Calculated properties

Formula, Space group, Case, Functional, Volume per atom [Å³/atom], measured
NaCl-type magnesium telluride, -, at p = 3 GPa, r²SCAN+SOC, 25.0, MgTe (P63mc) at ambient pressure: volume 32.42 Å³/atom (diffraction)
ZnBeSeTe, P3m1, -, MACE-MPA-0 (machine-learned potential), 23.3, -
HgZnS2, R3m, -2.4% equibiaxial strain in (11-20), CHGNet 0.3.0 (machine-learned potential), 23.1, -
NiAs-type MnSb, P63/mmc, -1% biaxial strain in the (0001) plane, DFT (PBE), 20.0, unstrained MnSb (P63/mmc): volume 21.57 Å³/atom (diffraction)
Ti4FeS8, C2/m, -, CHGNet 0.3.0 (machine-learned potential), 16.9, volume 17.82 Å³/atom (diffraction)
Al3InAs4, P-43m, "ε_[110] = -1%, uniaxial", DFT (PBE), 24.8, -
Zn3AsSb, Pm-3m, -, DFT (PBEsol), 21.8, -
ZnGaAlO4, Imma, -, DFT (PBEsol), 9.9, -
ZnPbO2, P4mm, -, rVV10, 16.4, -
CoNiAl3, R3m, -1% equibiaxial strain in (0001), EAM (force field), 13.0, -
SrRu2As2, I4/mmm, "ε_[100] = -3%, uniaxial", SevenNet-0 (machine-learned potential), 20.1, -
ilmenite-type MgSnO3, R-3, -, DFT (PBEsol), 11.4, -
CdZn2S3, P3m1, -0.8% equibiaxial strain in (0001), Stillinger-Weber (force field), 21.2, -
ZrNbF6, Fm-3m, +0.5% equibiaxial strain in (111), SevenNet-l3i5 (machine-learned potential), 19.1, -
Ga3AlP2As2, Pmm2, "ε_[001] = +1%, uniaxial", GFN1-xTB (tight binding), 22.8, -
PdAu, R-3m, +2.4% uniaxial strain along [1-100], EAM (force field), 15.9, -